Within PBE, h-BN strained by (+2, +2)% with C replacing B at (0,0) and (1,2) and N at (1,1) and (1,2), O replacing N at (-1,1) and Be replacing B at (-1,1) is found to have a zero-phonon line (ZPL) of 1.877 eV, a total Huang–Rhys factor S of 2.44, a difference dipole moment of 17.0 D and a triplet level above the ground state of 1.51 eV.

The (001) surface of Nd3Cu4Ge4 (Immm) was studied in r²SCAN, where its surface energy σ equals 1.42 J/m^2.

Within r2SCAN+rVV10, geikielite (MgO₃Ti) is found to have a ΔHf of -3.29 eV per atom. In the lab, it shows a formation enthalpy of -1570 kJ/mol (298 K, Kubaschewski's thermochemical tables).

The (11-22) facet of Mo₅N₆ (P6₃/mcm, No. 193) was studied in r²SCAN, where its electron work function equals 4.37 eV.

Within r2SCAN+rVV10, ordered Mg₀.₇₅Hg₀.₂₅Te (P-43m, No. 215) is found to have a magnetic moment of 0.00 μB per atom.

Within r2SCAN+rVV10, the (001) facet of GePaSe (I4/mmm, No. 139) is found to have an electron work function of 4.14 eV.

I₃SnTl (Pnma, No. 62) was studied in r2SCAN+rVV10, where its atomic volume equals 39.0 Å^3/atom.

CmCrGe₃ (P6₃/mmc, No. 194) was studied in r²SCAN, where its atomic volume equals 18.8 Å^3/atom.